orthorhombic GeS by r²SCAN+rVV10 => unit-cell parameter a 10.58 Å, b-axis lattice constant 3.606 Å, lattice constant c 4.420 Å, crystallographic density Dx 4.124 g/cm³, average nearest-neighbour interatomic distance 2.424 Å, shortest S–neighbor distance in the first coordination shell 2.424 Å; vs expt.: a = 10.47, b = 3.64, c = 4.3 Å (295 K, on the paper's own axes), density = 4.2 g/cm³ (orthorhombic, B16 type)
Ca3CdO4 in Pmmm, orthorhombic, -1% biaxial strain in the (001) plane by HSE06 => calculated VBM–CBM gap 3.72 eV